compound	space group	theory	result	experimental value
LiBF4	P31	HSE06	computed energy gap 10.35 eV	-
NaB3O5	Cc	r2SCAN	cell volume per atom 10.8 Å³/atom	NaB3O5 (P21/c): volume 11.12 Å³/atom (diffraction)
Cs₃VBr₂Cl₃	Cmcm	r2SCAN+U	net spin moment 0.00 μB per atom	-
Cu2S	P4/nmm	r2SCAN+rVV10	bulk modulus B 32 GPa	-
(H₃O)₂Sr(SO₄)₂	P3̄	an optimally tuned hybrid (PBE-based, with a spin-orbit correction)	computed direct–fundamental bandgap difference (optimally tuned hybrid functional) 0.00 eV	-
GdCoO₂	R3̄m	PBE	cell volume per atom 16.4 Å³/atom	-
Gd₂C₆P	P3̄m1	r2SCAN	density 5.81 g/cm3; energy of cohesion 6.82 eV/atom; total density of states (TDOS) at EF 0.18 per eV per atom	-
NaAuSb	Pmmn	r2SCAN	formation energy -0.39 eV/atom	-
CrTa2O6	P21/c	PBEsol+DMFT at 600 K	magnetic-ion character at the poorer band edge in DMFT, set to 0 if gapless or if a wide band determines the gap 16 %; average long-lived magnetic moment of the Cr atoms from DMFT 3.8 Bohr magnetons	-
BaPt₂Zn₃	Cmcm	r2SCAN	cell volume per atom 20.0 Å³/atom	-
GeF2	P21/c	r2SCAN+rVV10	formation energy -2.11 eV/atom	GeF2 (P212121): formation enthalpy -157.35 kcal/mol (298 K)
ScCrB₄	Cmmm	PBE	net spin moment 0.00 μB per atom	-